According to PBEsol, Pd4AuCuSn2 (space group Amm2, #38) has a theoretical band gap of 0.00 eV.

At the PBE level, ZrTi5N6 (space group C2/m, #12) ((001) in-plane biaxial strain of +1%) shows a theoretical band gap of 0.00 eV.

According to r2SCAN, ordered LiTa0.5Nb0.5O3 (space group R3, #146) (ordered, space group R3, 77% unlike pairs) has a theoretical band gap of 3.43 eV.

According to SCAN, ordered Hf0.5Zr0.5N (space group P4/nmm, #129) ((110) in-plane biaxial strain of -3.6%) has a theoretical band gap of 0.00 eV.

At the PBE level, CCTO (calcium copper titanate) (remark: doubtful: the gap is so narrow that the bands may be crossed or inverted) shows a theoretical band gap of 0.09 eV. In the lab, CaCu3Ti4O12 (Im-3) shows a band gap of 1.27 eV (indirect).

At the PBEsol level, Li2CoCl4 (space group Cmmm, #65) (+1% uniaxial strain parallel to [010]) (remark: doubtful: the cells may differ in a second way, such as a distortion that only some of them made, so their differences needn't come from the stated change) shows a theoretical band gap of 0.00 eV.

According to HSEsol, ordered W0.25Mo0.75S0.75Se1.25 (space group P3m1, #156) has a theoretical band gap of 0.70 eV.

At the HSE06@PBE level, WSSe (space group P-3m1, #164) (-1% uniaxial strain parallel to [11-20]) shows a theoretical band gap of 1.16 eV. Measurements on WSSe (P3m1) find an optical gap of 1.89 eV (film, 1 layer, 4 K, reflectance contrast and photoluminescence).

According to r2SCAN, K2TaVO6 (space group Fm-3m, #225) has a theoretical band gap of 0.97 eV.

At the HSE06@PBE level, Zr2O3S (space group Pmm2) shows a theoretical band gap of 3.31 eV.

At the rVV10 level, mercury(I) tellurite (Hg2TeO3) (space group Pma2, #28) shows a theoretical band gap of 1.70 eV.

At the GW (G0W0@PBE) level, w-aluminum nitride ((0001) in-plane biaxial strain of -0.75%) shows a theoretical band gap of 6.02 eV. In experiments on unstrained AlN (wurtzite, P63mc), the band gap is 6.0 eV (300 K).

At the HSE06 level, SrPbTi2O6 (space group Imm2) (+3% uniaxial strain along [001], other dimensions held) shows a theoretical band gap of 3.70 eV. Experiment gives Pb0.5Sr0.5TiO3 (alloy) an optical gap of 3.55 eV (film).

According to LDA, Cu3NbSe2S2 (space group Cmm2, #35) has a theoretical band gap of 1.42 eV.

At the AM05 level, ordered Ge0.125Si0.875 (space group Pmm2, #25) (+3% shear deformation between [100] and [010]) shows a theoretical band gap of 0.26 eV.

According to r2SCAN, Ga2NP (space group R3m, #160) (at a pressure of 12 GPa) has a theoretical band gap of 0.00 eV.